Task: estimate the PBEsol result for a (100)-oriented surface of titanium niobium nitride Ti5NbN6 (space group C2/m) (6.4-Å-thick slab).
Answer: mean distance to the nearest neighbour 2.059 Å, distance between the film's outermost nuclei 4.469 Å and shortest distance between two atoms 1.990 Å

Task: estimate the LDA result for an atomically thin sheet of nickel monosulfide.
Answer: density of states within about 0.4 eV of the Fermi level 1.084 states/eV per atom

Task: estimate the revTPSS result for the (11-20) surface of Ga5PAs4 (space group R3m) (4.0 Å film).
Answer: electron affinity 3.64 eV

Q: What does LDA give for Mo2GaC MAX phase?
A: The density of states within about 0.4 eV of the Fermi level is 0.589 states/eV per atom.

Task: estimate the rev-vdW-DF2 result for a sheet of MoSeTe (space group P63mc) (3 layers) (remark: doubtful).
Answer: ionization energy 5.75 eV

Task: estimate the PBEsol result for the (001) surface of Mg2ZnO3 (space group Immm) (9.1 Å film).
Answer: ionization energy 4.44 eV

Q: What does PBEsol give for S substituting for N in H4NF (space group P63mc) (1 in 6) (remark: doubtful)?
A: The net spin moment of the cell is 0.333 μB and the largest spin moment on one atom is 0.004 μB.

Task: estimate the PBE result for a (110)-oriented surface of yttrium scandium indium nitride Y2Sc2InN5 (space group I4/mmm) (4.7-Å-thick slab).
Answer: surface energy 0.87 J/m²

Measurements on SnO2 (P42/mnm) find an electron affinity of 4.5 eV.
Q: What does HSE06@PBE give for a (110)-oriented surface of rutile stannic oxide (6.7-Å-thick slab)?
A: The electron affinity is 6.49 eV.

Task: estimate the PET-OMAD-S (machine-learned potential) result for neutral antisite Te on the Pb sublattice in lead cadmium telluride PbCdTe2 (space group R-3m) (28-atom simulation cell, with respect to the elemental phases).
Answer: formation energy 1.14 eV

Experimentally, AlAs (F-43m) has a smallest direct gap of 3.1 eV.
Task: estimate the PBEsol result for zinc-blende aluminium arsenide.
Answer: calculated smallest direct gap 1.675 eV

Task: estimate the PBEsol result for a sheet of PdTa2S2Se4 (space group Cm) (2 layers).
Answer: density of states within about 0.2 eV of the Fermi level 0.145 states/eV per atom

Q: What does r2SCAN give for SiGeN2O (space group P21)?
A: The shear modulus (Hill average) is 81.68 GPa, the Young's modulus (Hill average) is 193.9 GPa, the energy of mixing from Si2N2O and Ge2N2O in the Cmc21 structure is 2.646 meV/atom, the Poisson's ratio (Hill average) is 0.187, the longitudinal speed of sound in a polycrystal is 7.515 km/s and the transverse speed of sound in a polycrystal is 4.664 km/s.

Task: estimate the PW91 result for Sn substituting for As (site 5 of 5) in Ga3Al3PAs5 (space group P3m1) (6.67% Sn) (remark: doubtful: the moment doesn't fit the electron count, so bands are partly filled on this k-mesh).
Answer: net spin moment of the cell 0.555 μB and largest spin moment on one atom 0.073 μB

Q: What does Stillinger-Weber (force field) give for Zn2SeTe (space group P3m1)?
A: The lowest optical phonon at the zone centre (negative if imaginary) is 76.20 cm⁻¹.

Q: What does LDA give for a (001)-oriented surface of Hf2N2O (space group C2/c) (4.8-Å-thick slab)?
A: The electron affinity is 2.53 eV.

Task: estimate the r2SCAN result for the (010) surface of InSe (space group Pnnm) (16.6 Å film) (remark: doubtful: it includes the strain energy of another functional's geometry).
Answer: surface energy 0.68 J/m²

Task: estimate the AM05 result for a (110)-oriented surface of fluorite-type titanium dihydride (10.8-Å-thick slab).
Answer: density of states within about 0.2 eV of the Fermi level 0.533 states/eV per atom

Q: What does PET-OMat-S (machine-learned potential) give for a (100)-oriented surface of lithium molybdenum aluminum oxide Li3Mo2AlO6 (space group C2/m) (9.0-Å-thick slab)?
A: The surface energy is 1.42 J/m².

Task: estimate the PBE result for the neutral Sn vacancy in a sheet of tin(IV) selenide (calculated in a cell of 36 atoms).
Answer: ionization energy 5.62 eV

Task: estimate the PBEsol result for the (010) surface of PbSn2O3 (space group P21/m) (5.9 Å film).
Answer: ionization energy 4.54 eV

Task: estimate the PBEsol result for a Sb-on-Si substitution (4-fold site) in ZrNiGeSi (space group Pm) (Sb doping level: 25%).
Answer: density of states within about 0.4 eV of the Fermi level 0.546 states/eV per atom

Task: estimate the r2SCAN result for a substitutional P atom in carbon (space group Fd-3m) (1 out of 54) (remark: doubtful).
Answer: net spin moment of the cell 0.214 μB and largest spin moment on one atom 0.011 μB

Q: What does PBE give for an Al-on-Ge substitution (site 2 of 2) in ordered Ge0.75Si0.25O2 (space group P2/m) (Al doping level: 8.33%)?
A: The lattice constant a is 4.417 Å, the lattice constant b is 2.851 Å, the lattice constant c is 8.861 Å, the mean distance from the doped site to its 6 nearest neighbours is 1.906 Å and the change in volume per atom is -0.221 %.

Q: What does MACE-MPA-0 (machine-learned potential) give for the tin molybdenum sulfide SnMoS4 (space group P21/m) (remark: doubtful: it includes the strain energy of another functional's geometry)?
A: The formation energy is -0.44 eV per atom.

Task: estimate the r2SCAN+D3(BJ) result for an Al-on-Si substitution in titanium orthosilicate (space group P-6m2) (1 out of 6) (remark: doubtful).
Answer: net spin moment of the cell 1 μB

Task: estimate the PBE+D4 result for neutral antisite S on the Se sublattice (site 3 of 3) in ordered InSe0.75S0.25 (space group P3m1) (calculated in a cell of 32 atoms).
Answer: calculated widest gap near the Fermi level 0.481 eV and calculated gap between filled and empty levels 0.481 eV

Task: estimate the PBEsol result for the neutral Sb vacancy in strontium hafnium antimonide SrHfSb2 (space group R-3m) (calculated in a cell of 28 atoms).
Answer: density of states within about 0.4 eV of the Fermi level 0.382 states/eV per atom

When bulk Te (P3221) is measured, the band gap is 0.33 eV.
Q: What does TPSS give for the (10-11) surface of trigonal Te (space group P3121) (5.3 Å film)?
A: The calculated band gap is 0.00 eV.

In experiments on CrTe (P63/mmc), the ordered moment is 2.45 μB (NiAs type, for Cr).
Q: What does r2SCAN give for NiAs-type chromium(II) telluride?
A: The density of states within about 0.4 eV of the Fermi level is 0.453 states/eV per atom, the spin polarisation near the Fermi level is 53.57 % and the largest spin moment on one atom is 3.671 μB.

Q: What does r2SCAN give for Ca4Cl5F3 (space group P-43m) (remark: doubtful)?
A: The hole mass (harmonic mean over directions) is 1.018 m_e.

Task: estimate the PBEsol result for CoPdPtNi (space group Pm).
Answer: mean distance from Pt to its 12 nearest neighbours 2.618 Å and mean distance from Pd to its 12 nearest neighbours 2.631 Å